Computed values

Compound	Space group	Theory	Remark	Volume per atom [Å^3/atom]	lab value
LiAg3Cd2Ge2Se6Te2	P1	PBEsol	-	26.5	-
ordered Mg₀.₅Cd₀.₅S	No. 115	HSE06	-	24.0	-
Mg₂HfZn₃	No. 123	PET-OMAD-S (machine-learned potential)	-	17.1	-
Sc₂C₃N₆	No. 12	PBEsol	-	10.7	-
ScV4Ru5	P4/mmm	PBEsol	-	13.7	-
MnCrIr₆	No. 187	PBEsol	-	13.4	-
Pd2In	Pnma	PET-OMAD-S (machine-learned potential)	-	16.2	-
hexagonal PdTe	-	SOGGA	-	20.7	volume = 21.17 Å³/atom (diffraction)
Zr₃Mn₂Au	No. 123	SevenNet-l3i5 (machine-learned potential)	-	17.8	-
Fe3Co4PdB8	P1	PBEsol	-	7.9	-
Cs2TcFCl5	I4mm	r2SCAN+SOC	-	29.6	-
VRh	P2/m	PET-OMat-S (machine-learned potential)	-	13.7	VRh (P4/mmm): volume = 13.58 Å³/atom (diffraction)
Cr₂CoC	No. 62	PBEsol	-	9.2	-
Rh₃Cu	No. 139	PET-OMat-S (machine-learned potential)	-	13.6	-
CaYO₄	No. 8	r2SCAN	-	13.5	-
PtPd₈Zn₂	No. 12	r2SCAN	-	14.7	-
Ca2MgZnN	P4/mmm	PET-MAD-S 1.6 (machine-learned potential)	-	20.4	-
Ba₂AuCu	No. 160	r2SCAN+D4	-	37.8	-
Zr₂Ta₃NbN₂	No. 99	HSE06	-	15.3	-
Sc₄Pt₂CuCd	No. 12	PET-OMAD-S (machine-learned potential)	-	17.8	-
Li₂AgAsSe₃S	No. 8	PBEsol	-	22.5	-
Cu3Al	P63/mmc	vdW-DF-C09	-	12.1	-
AgSn₂As₃	No. 9	PBEsol	-	27.3	-
Cd₂SePo	No. 122	PBEsol	-	32.4	-
CoPSe	No. 61	SevenNet-0 (machine-learned potential)	-	14.9	-
Be₃Se₂S	No. 12	HSE06+D3	-	17.6	-
Pd₃Rh₄PtAg₄	No. 8	PBEsol	-	14.9	-
K3ScH5F	P1	r2SCAN	-	17.9	-
Y2Ge3	Immm	PET-OMat-S (machine-learned potential)	-	22.1	-
MgYPt₄Al₂	No. 166	PET-OMat-S (machine-learned potential)	-	17.2	-
BeRuSi	No. 42	PBEsol	doubtful: it relaxed to a cell whose proportions differ from the given one's by over 8%	11.0	-
ordered In₀.₂Ga₀.₈Sb	No. 44	MACE-MPA-0+D3(BJ) (machine-learned potential)	-	29.8	-